triclinic rubidium lead oxide (Rb₂Pb₄O₇) (space group P-1, #2) by r2SCAN, averaged at 300 K => mean hole effective mass mh* 1.85 mₑ
tetragonal intermetallic BaMg₃Rh₂ (space group P4/nmm, #129) by r2SCAN meta-GGA => largest atomic magnetic moment 0.05 μ_B, net magnetization 0.02 T, magnitude of the spin polarisation P at the Fermi energy 7 %
LuCuZnIn (space group F-43m) by r2SCAN meta-GGA => r2SCAN electron-phonon resistivity at 300 K in the lowest-resistivity direction 10.07 uOhm cm, ratio of the largest to the smallest principal resistivity calculated with r2SCAN 1, phonon-limited resistivity at 77 K from the Ziman formula (r2SCAN) 2.03 uOhm cm, temperature coefficient of the phonon-limited resistivity at 300 K in r2SCAN 0.346 % per K, electron transport lifetime τtr at 300 K (Drude model, r2SCAN) 12.8 fs, Drude plasma frequency calculated with r2SCAN 6.16 eV
orthorhombic barium zinc phosphide (Ba₅Zn₄₄P₁₀) (space group Cmmm, #65) by r2SCAN meta-GGA => mass density 6.33 g cm⁻³, E_compound − E_competing phases 57 meV atom⁻¹, atomisation energy per atom 2.15 eV/atom, D(EF) 0.20 per eV per atom
hexagonal gallium arsenide (GaAs) (space group P6₂22, #180) by HSE06 hybrid DFT => calculated band gap Eg 0.11 eV; vs experimental value: GaAs (sphalerite, F-43m): band gap 1.42 eV (298 K)
tetragonal barium zirconium sulfide (Ba₃Zr₂S₇) (space group I4/mmm, #139) by DD-r2SCANH with spin-orbit coupling => calculated band gap Eg 1.54 eV; vs experimental value: Ba3Zr2S7 (P42/mnm): band gap 1.28 eV (single crystal, 295 K, photoluminescence peak)
rhombohedral strontium palladium titanium oxide (Sr₂PdTiO₆) (space group R-3, #148) by HSE06 hybrid DFT => calculated band gap Eg 3.45 eV
AgScTe2 (space group R-3m) by r2SCAN+rVV10 => static εr 28.2
cubic tin fluoride (SnF₃) (space group Fm-3m, #225) by r2SCAN meta-GGA => V/N 20.6 Å3/atom
SbI3 (space group Cc), start: r²SCAN by G0W0@r2SCAN => smallest direct energy gap from single-shot GW with r²SCAN orbitals and eigenvalues 2.50 eV, direct QP gap minus fundamental QP gap (G_0W_0 from r2SCAN) 0.00 eV; vs experimental value: SbI3 (R-3): band gap 2.2 eV
orthorhombic potassium copper zirconium sulfide (KCuZrS₃) (space group Cmcm, #63) by r2SCAN+rVV10 => static εr 31.6
CsTaF6 (space group R-3), gap: HSE06, wavelength: 589, thickness: 500 by r2SCAN with independent particles and HSE06's gap => IPA optical dielectric constant 2.23
hexagonal cesium zinc antimonide (CsZnSb) (space group P6₃/mmc, #194) by an independent-particle absorption spectrum (r2SCAN+rVV10, shifted to HSE06's gap) => 589 nm birefringence 1.017, n at 589 nm 3.21, calculated energy of the absorption threshold above the fundamental gap 0.13 eV
tetragonal Cs₂MgSiO₄ (space group I-4, #82) by r2SCAN meta-GGA => optical dielectric constant calculated with r2SCAN 2.96
double perovskite Cs₂AgInBr₆ by r2SCAN+rVV10 => formation enthalpy -1.38 eV/atom
rhombohedral niobium tungsten sulfide (Nb₃WS₈) (space group R3m, #160) by optB86b-vdW => formation enthalpy -1.06 eV/atom
CaY2Te3 (space group P63/mmc) by r2SCAN+rVV10, for the best-conducting or the mean polarisation (remark: above a zero of ε1 at 1.38 eV that is too damped to count) => lowest plasmon energy (best-conducting or mean polarization) 15.33 eV
YMg2InTe4 (space group R3m) by r2SCAN+rVV10 => V/N 33.9 Å3/atom
SrAu (space group Pm-3m), wavelength: 633, thickness: 10 by PBEsol, for the best-conducting or the mean polarisation (remark: above a zero of ε1 at 2.32 eV that is too damped to count) => lowest plasmon energy (best-conducting or mean polarization) 6.35 eV
monoclinic La₂O₂(SO₄) (space group C2/c, #15) by r2SCAN meta-GGA => calculated band gap Eg 5.29 eV; vs experimental value: band gap 5.3 eV (monoclinic)
layered antiperovskite Na₄OI₂ by r2SCAN+rVV10 => largest principal effective mass of holes 20.84 mₑ, energy separation between the highest and second-highest valence bands at the VBM k-point 0.00 eV, minimum energy separation to the next conduction band for states near the CBM 1.40 eV, smallest energy separation to the next band among states near the valence band maximum 0.00 eV
NaNbBr4Cl4 (space group P1), no spin by optB86b-vdW => mass density 3.41 g cm⁻³
Ba2AcN2 (space group P-3m1) by r2SCAN+rVV10 => formation enthalpy -0.92 eV/atom
tetragonal cesium silver chloride (CsAgCl₃) (space group I4/mmm, #139) by r2SCAN+rVV10, for the best-conducting or the mean polarisation (remark: above a zero of ε1 at 0.37 eV that is too damped to count) => lowest plasmon energy (best-conducting or mean polarization) 2.17 eV
tetragonal Tl₄SeCl₂ (space group I-42d, #122) by r2SCAN+rVV10, averaged at 300 K => mean hole effective mass mh* 0.85 mₑ
orthorhombic sodium palladium sulfide (Na₂PdS₂) (space group Cmc2₁, #36) by r2SCAN meta-GGA (remark: without LO-TO splitting) => highest-frequency Γ mode without LO–TO splitting 330 cm⁻¹
triclinic lead gold iodide (Pb₂AuI₇) (space group P-1, #2) by r2SCAN+rVV10 => largest principal effective mass of holes 3.70 mₑ, energy separation between the highest and second-highest valence bands at the VBM k-point 0.19 eV, minimum energy separation to the next conduction band for states near the CBM 1.77 eV, smallest energy separation to the next band among states near the valence band maximum 0.07 eV, maximum electron or hole effective mass over all directions 11.64 mₑ, max(m*_DOS,e, m*_DOS,h) 2.57 mₑ
Na3Li4Zn3Cl13 (space group P63) by r2SCAN meta-GGA (remark: without LO-TO splitting) => highest-frequency Γ mode without LO–TO splitting 429 cm⁻¹
monoclinic indium aluminum sulfide (InAlS₃) (space group Cc, #9) by HSE06+D3 => V/N 22.8 Å3/atom
hexagonal Th₂Si(P₂O₇)₃ (space group P6₃/m, #176) by r2SCAN, of the electrons alone, at long wavelengths => index of refraction 1.587, optical anisotropy Δn 0.032
Mg2ThSiN4 (space group I-42m) by r2SCAN, of the electrons alone, at long wavelengths => index of refraction 2.453, optical anisotropy Δn 0.029
Pd2AuCdTl2 (space group Cmmm), no spin by r2SCAN meta-GGA => V/N 22.0 Å3/atom